Calculated properties

compound & symmetry & case & observed & theory & remark & top zone-centre optical mode [cm-1] \\
\hline
famatinite Ga$_{0.75}$Al$_{0.25}$As & - & under biaxial strain of +0.5% in the (100) plane & - & PBEsol & without LO-TO splitting & 353 \\
CoCuSi$_{2}$ & Pmn2$_{1}$, orthorhombic & - & - & PET-OMat-S (machine-learned potential) & doubtful: it relaxed to a cell whose proportions differ from the given one's by over 8%; without LO-TO splitting & 398 \\
B$_{2}$NP & P-6m2, hexagonal & under 3 GPa & - & PBE+D3(BJ) & without LO-TO splitting & 1366 \\
HfV$_{3}$O$_{8}$ & C2/m, monoclinic & - & - & CHGNet 0.3.0 (machine-learned potential) & without LO-TO splitting & 668 \\
Fe$_{3}$CoPt$_{3}$Ni$_{5}$ & Pmmm, orthorhombic & - & - & PET-OMat-S (machine-learned potential) & without LO-TO splitting & 272 \\
cubic CsPbCl$_{3}$ & - & - & - & PBE & without LO-TO splitting & 120 \\
IrBr$_{3}$ & - & free-standing 2D crystal & - & PET-OMat-S (machine-learned potential) & without LO-TO splitting & 216 \\
GeSn$_{2}$N$_{4}$ & I-42d, tetragonal & under 16 GPa & - & r2SCAN+rVV10 & without LO-TO splitting & 816 \\
ScIn2GaO6 & R3 & - & - & MACE-MPA-0 (machine-learned potential) & without LO-TO splitting & 612 \\
SnSiTe & - & free-standing 2D crystal & - & PET-MAD-S 1.6 (machine-learned potential) & without LO-TO splitting & 185 \\
trigonal BaSi$_{2}$ & P-3m1, trigonal & - & BaSi2 (orthorhombic, Pnma): highest zone-centre phonon 486 cm⁻¹ (film, Raman microscopy) & PW91 & without LO-TO splitting & 378 \\
ordered PbHf$_{0.5}$Ti$_{0.5}$O$_{3}$ & P4/mmm, tetragonal & - & - & MACE-MPA-0 (machine-learned potential) & without LO-TO splitting & 718 \\
α-SnO & P4/nmm & +2.4% uniaxial strain along [001], other dimensions held & - & PBE+D3(BJ) & without LO-TO splitting & 449 \\
ordered Sn$_{0.5}$Ge$_{0.5}$ & P6$_{3}$mc, hexagonal & +1.6% [11-20] uniaxial strain, lateral dimensions fixed & - & PBE & without LO-TO splitting & 218 \\
Se & P3$_{1}$21, trigonal & under biaxial strain of +1% in the (0001) plane & unstrained Se (P3221): highest zone-centre phonon 237 cm⁻¹ (Raman-active A1 mode) & PBE+D3(BJ) & without LO-TO splitting & 205 \\
CsCl-type RuTi & - & - & - & PBE & without LO-TO splitting & 220 \\
ordered Zn$_{0.5}$Cd$_{0.5}$ & Fd-3m, cubic & - & - & PBEsol & without LO-TO splitting & 121 \\
B1 CaSe & - & - & highest zone-centre phonon 168 cm⁻¹ (single crystal, infrared reflection) & LDA & without LO-TO splitting & 191 \\
BiTeI & - & free-standing 2D crystal, in-plane strain: -0.75%, biaxial & - & LDA & without LO-TO splitting & 166 \\
ordered Sn$_{0.5}$Si$_{0.5}$O$_{2}$ & F-43m, cubic & - & - & PBEsol & without LO-TO splitting & 1080 \\
GeSi$_{2}$ & P3m1, trigonal & - & - & PBEsol & without LO-TO splitting & 485 \\
Ta$_{3}$V$_{3}$GaGe & R3, rhombohedral & - & - & PET-MAD-S 1.6 (machine-learned potential) & without LO-TO splitting & 293 \\
NbSiC2 & P63mc & - & - & SevenNet-l3i5 (machine-learned potential) & without LO-TO splitting & 709 \\
anti-La2O3-type Mg$_{3}$Sb$_{2}$ & - & - & - & r2SCAN & without LO-TO splitting & 251 \\